DFT results

Task: estimate the r²SCAN result for cubic BeGa2O4 (Fd-3m).
Answer: electronic dielectric permittivity ε_el (r2SCAN meta-GGA) 3.57

Task: estimate the r²SCAN result for orthorhombic LiZn3AsSe2 (Imm2).
Answer: electronic dielectric permittivity ε_el (r2SCAN meta-GGA) 7.59

Task: estimate the r²SCAN result for triclinic rubidium dihydrogen phosphite (RbH2PO3) (P1).
Answer: electronic dielectric permittivity ε_el (r2SCAN meta-GGA) 2.18

Q: What does r²SCAN give for tetragonal MgGa2Te4 (I-4)?
A: The electronic dielectric permittivity ε_el (r2SCAN meta-GGA) is 7.73.

Task: estimate the r²SCAN result for Sr5Mg6Hg4P10 (C2/m).
Answer: electronic dielectric permittivity ε_el (r2SCAN meta-GGA) 9.13

Task: estimate the r²SCAN result for Cd2SeBr2 (R-3m).
Answer: electronic dielectric permittivity ε_el (r2SCAN meta-GGA) 5.55

Q: What does r²SCAN give for hexagonal sodium tin trifluoride (NaSnF3) (P6_3mc)?
A: The electronic dielectric permittivity ε_el (r2SCAN meta-GGA) is 2.38.

Task: estimate the r²SCAN result for Cs2NiCl6 (Fm-3m).
Answer: electronic dielectric permittivity ε_el (r2SCAN meta-GGA) 3.65

Task: estimate the r²SCAN result for orthorhombic stannous sulfide (SnS) (Pnma).
Answer: electronic dielectric permittivity ε_el (r2SCAN meta-GGA) 14.49
When it is measured, the electronic permittivity is 14 (single crystal, along c, 300 K, oscillator fit to polarised far-infrared reflectivity).

Q: What does r²SCAN give for rhombohedral KSbTe2 (R-3m)?
A: The electronic dielectric permittivity ε_el (r2SCAN meta-GGA) is 11.83.

Q: What does r²SCAN give for monoclinic Sr2ZnTeO6 (C2/m)?
A: The electronic dielectric permittivity ε_el (r2SCAN meta-GGA) is 3.92.

Task: estimate the r²SCAN result for KHgAsO4 (Fdd2).
Answer: electronic dielectric permittivity ε_el (r2SCAN meta-GGA) 3.84

Task: estimate the r²SCAN result for Li2MgTiO4 (I-4m2).
Answer: electronic dielectric permittivity ε_el (r2SCAN meta-GGA) 4.44

Q: What does r²SCAN give for CuAlSi2As4 (I-4)?
A: The electronic dielectric permittivity ε_el (r2SCAN meta-GGA) is 12.04.

Q: What does r²SCAN give for trigonal Ga2UO6 (P-31m)?
A: The electronic dielectric permittivity ε_el (r2SCAN meta-GGA) is 5.43.

Q: What does r²SCAN give for trigonal SrCd2P2 (P-3m1)?
A: The electronic dielectric permittivity ε_el (r2SCAN meta-GGA) is 9.64.